Within r2SCAN meta-GGA, RbOs2O6 [Fd-3m] is found to have an average volume per atom of 14 A^3/atom. Measurements on it find a volume of 14.34 Å³/atom (2 K, diffraction).